GaAl2N3 [No. 139], -0.75% biaxial strain in the (100) plane | PBEsol | electron effective mass m*: 0.46 m_e
BGaAl2N4 [I-4] | PET-OMat-S (machine-learned potential) | bulk modulus: 216 GPa
B1 yttrium monoselenide | r2SCAN | V/N: 24 Å³ per atom; vs observed: volume 23.19 Å³/atom (diffraction)
lanthanum(III) iodide [No. 225] | r2SCAN | V/N: 35 Å³ per atom